Calculated properties

## ordered Hf₀.₇₅Ti₀.₂₅N (Pmm2), neutral vacancy on the N sublattice (V_{N}) (next to 5 Hf and 1 Ti), 32-atom host supercell
PBE results
density of states within about 0.4 eV of the Fermi level: 0.337 states/eV per atom

## Heusler AlRu₂Ti (Fm3̄m), (110) surface plane, film 8.5 angstroms in thickness
r²SCAN results
density of states within about 0.2 eV of the Fermi level: 0.610 states/eV per atom

## ordered Sc₀.₈In₀.₂N (R3̄m)
PBEsol results
lattice constant a: 3.198 Å
lattice constant c: 38.85 Å

## ordered W₀.₅Mo₀.₅Se₂ (C2/m), two-dimensional (2D) nanosheet, 1 ML
PBE+D3(BJ) results
cleavage energy: 0.6 J/m2

## 2H-WS2 (P63/mmc), sheet, 5 layers
r²SCAN results
computed smallest direct gap: 1.899 eV
expt.: bulk WS2 (P63/mmc): smallest direct gap 2.0 eV (300 K, A exciton transition energy, exciton binding not added)

## titanium disilicide, (001)-oriented film, about 7 Å thick, with aluminum in place of the outermost silicon
PBEsol results
density of states within about 0.2 eV of the Fermi level: 0.825 states/eV per atom

## HfSnS2Se2 (P3m1), Sb substituting for Se (next to 3 Hf), 25% Sb
PBE+D3(BJ) results
lattice constant a: 3.670 Å
lattice constant c: 12.36 Å
mean distance from the doped site to its 3 nearest neighbours: 3.035 Å
change in volume per atom: 1.227 %

## GeCSi14 (Pm)
PBE results
density: 2.584 g/cm³
mean distance to the nearest neighbour: 2.263 Å
lattice constant a: 7.584 Å
lattice constant b: 3.788 Å
lattice constant c: 11.34 Å
β of the conventional cell: 109.5 °

## CaCO3 (Pnma)
mBJ results
electron effective mass: 1.25 m_e

## Al₁₃Os₄ (C2/m)
r²SCAN results
density of states within about 0.4 eV of the Fermi level: 0.230 states/eV per atom

## Ge₃SSeTe (P3m1), two-dimensional (2D) nanosheet, 1 ML
rev-vdW-DF2 results
remark: doubtful
electron affinity: 5.7 eV

## KS₂Y (R3̄m), (112̄0) surface plane, film 10.1 angstroms in thickness
HSE06@PBE results
computed band gap: 3.2 eV
expt.: KS2Y (R-3m): band gap 4.01 eV (doped, band edge in photoluminescence excitation)

## niobium gallium carbide MAX phase (P6₃/mmc), B-on-C substitution (B_{C}), on 1 of 8 sublattice sites
WC results
density of states within about 0.4 eV of the Fermi level: 0.407 states/eV per atom

## GeHfRh (P6̄2m)
PET-MAD-S 1.6 (machine-learned potential) results
formation energy: -0.9 eV/atom

## K2PO3F (Pnma)
LDA results
computed band gap: 4.4 eV

## ordered In₀.₂₅Ga₀.₂₅Al₀.₅N (Pm)
PBEsol results
lattice constant a: 5.241 Å
lattice constant b: 3.220 Å
lattice constant c: 5.610 Å

## Sr4AlGa3Si4H4 (P3m1)
PBEsol results
remark: doubtful: the gap is so narrow that the bands may be inverted
electron effective mass: 0.30 m_e

## germanium
PET-OMAD-S (machine-learned potential) results
bulk modulus: 63 GPa
expt.: bulk modulus 75 GPa (diamond, single crystal, adiabatic)

## YB6 (Pm-3m), C substituting for B, 8.33% C
revTPSS results
density of states within about 0.4 eV of the Fermi level: 0.166 states/eV per atom

## ordered GaTe₀.₂₅Se₀.₇₅ (P2/m), two-dimensional (2D) nanosheet, 1 ML
r2SCAN+D3(BJ) results
remark: doubtful
electron affinity: 3.6 eV

## Hf₃S₅Se (Cm), two-dimensional (2D) nanosheet, 2L
PBE+D3(BJ) results
ionization potential: 6.0 eV

## protactinium dicarbide (I4/mmm)
PBEsol results
density of states within about 0.2 eV of the Fermi level: 0.795 states/eV per atom
mean Fermi velocity: 3.808 10⁵ m/s

## KCaCO3F (P-6m2), (11-20) surface, 7.7 Å film
PBE results
ionization potential: 5.7 eV

## platinum, neutral vacancy (V_{Pt}), 27-atom host supercell
r²SCAN results
mean outward shift of the defect site's first shell of neighbours: -0.065 Å
largest shift of a host atom: 0.065 Å

## H₅O₁₀P₃ (P1̄)
MACE-MPA-0+D3(BJ) (machine-learned potential) results
bulk modulus: 36 GPa

## ferrotapiolite (ferrous tantalate)
PBEsol results
largest spin moment on one atom: 3.558 μB
expt.: ordered moment 4.08 μB (for Fe)

## NbSiC2 (R3m)
PET-MAD-S 1.6 (machine-learned potential) results
bulk modulus: 196 GPa

## 1T-stannic selenide, two-dimensional (2D) nanosheet, 2L
PBE+D3 results
hole mass (harmonic mean over directions): 0.320 m_e

## C₂HfTa (R3̄m), (112̄0) surface plane, film 6.3 angstroms in thickness
SevenNet-0 (machine-learned potential) results
surface energy: 2.9 J/m2

## ordered Ga₀.₅Al₀.₅P (P3m1), (112̄0) surface plane, film 9.7 angstroms in thickness
PW91 results
remark: doubtful: it includes the strain energy of another functional's geometry
surface energy: 0.8 J/m2

## GaIn₂P₂Sb (P3m1)
PBE+D3 results
computed gap between filled and empty levels: 0.000 eV

## IrPtSi2 (Pmc21)
LDA results
computed band gap: 0.0 eV